## AlB2-type magnesium diboride, [1-100]–[11-20] shear strain: +3%
HSE06 hybrid DFT results
remark: without LO-TO splitting
ω_max(Γ): 733 cm-1

## SrBaNI (P-3m1)
vdW-DF-cx results
remark: without LO-TO splitting
ω_max(Γ): 411 cm-1

## TiNb2Co (Imm2)
r2SCAN meta-GGA results
remark: without LO-TO splitting
ω_max(Γ): 275 cm-1

## MgCd2Se3 (P3m1)
r²SCAN+D3(BJ)-ATM results
remark: without LO-TO splitting
ω_max(Γ): 320 cm-1

## Ga2Al2BP5 (R3m)
PET-OMat-S+D3(BJ) (machine-learned potential) results
remark: without LO-TO splitting
ω_max(Γ): 713 cm-1

## Hf2TiS3Se3 (R3)
rVV10 results
remark: without LO-TO splitting
ω_max(Γ): 303 cm-1

## MgCdHgCuO4 (Cm)
PET-OMat-S (machine-learned potential) results
remark: without LO-TO splitting
ω_max(Γ): 509 cm-1

## Ba2CaTe3 (P-3m1)
DFT-LDA results
remark: without LO-TO splitting
ω_max(Γ): 190 cm-1

## CdSn4Se4Te (Imm2), on the lattice of CdZn4Se4Te
r2SCAN meta-GGA results
remark: without LO-TO splitting
ω_max(Γ): 301 cm-1

## Ni2Al3 (P6_3/mmc)
DFT (PBEsol) results
remark: without LO-TO splitting
ω_max(Γ): 322 cm-1

## CoAl7 (Fm-3m)
HSE06 hybrid DFT results
remark: doubtful: a missing or small moment may come from starting with too little spin, or none; without LO-TO splitting
ω_max(Γ): 405 cm-1

## Hg4SSe3 (Cm)
DFT (PBEsol) results
remark: without LO-TO splitting
ω_max(Γ): 239 cm-1

## CoNiCuSn2 (P3m1), +2% biaxial strain in the (11-20) plane, other dimensions held
r2SCAN meta-GGA results
remark: without LO-TO splitting
ω_max(Γ): 253 cm-1

## Co2NiAl (P4/mmm), -2% uniaxial strain parallel to [110]
HSE06 hybrid DFT results
remark: without LO-TO splitting
ω_max(Γ): 349 cm-1

## AtCl3 (Cmc21)
HSE06+D3 results
remark: doubtful: it relaxed to a cell whose proportions differ from the given one's by over 8%; without LO-TO splitting
ω_max(Γ): 334 cm-1

## scheelite-type BaWO4 (I41/a), started as I41/a
DFT (PBEsol) results
remark: without LO-TO splitting
ω_max(Γ): 916 cm-1
expt.: highest zone-centre phonon 926 cm⁻¹ (scheelite, single crystal, 300 K, Raman scattering)

## LaScGe2O7 (C2)
r2SCAN meta-GGA results
remark: without LO-TO splitting
ω_max(Γ): 845 cm-1

## AgIn3As2Te2 (P-4m2)
PET-OMat-S (machine-learned potential) results
remark: without LO-TO splitting
ω_max(Γ): 199 cm-1

## Hf2ZrSe2Te4 (P3m1), -0.8% uniaxial strain parallel to [11-20]
rVV10 results
remark: without LO-TO splitting
ω_max(Γ): 224 cm-1

## Lu4SiGe3O14 (R-3m)
MACE-MPA-0 (machine-learned potential) results
remark: without LO-TO splitting
ω_max(Γ): 753 cm-1

## MgFeF6 (R-3), +2.4% (0001) biaxial strain, out-of-plane dimension fixed
PET-OMat-S (machine-learned potential) results
remark: without LO-TO splitting
ω_max(Γ): 518 cm-1

## LaCu2InO4 (P-3m1)
r2SCAN meta-GGA results
remark: without LO-TO splitting
ω_max(Γ): 709 cm-1

## ZrNbC (R3m)
PET-OMAD-S (machine-learned potential) results
remark: without LO-TO splitting
ω_max(Γ): 607 cm-1

## Y2ZrAs3 (I4/mmm)
HISS results
remark: without LO-TO splitting
ω_max(Γ): 233 cm-1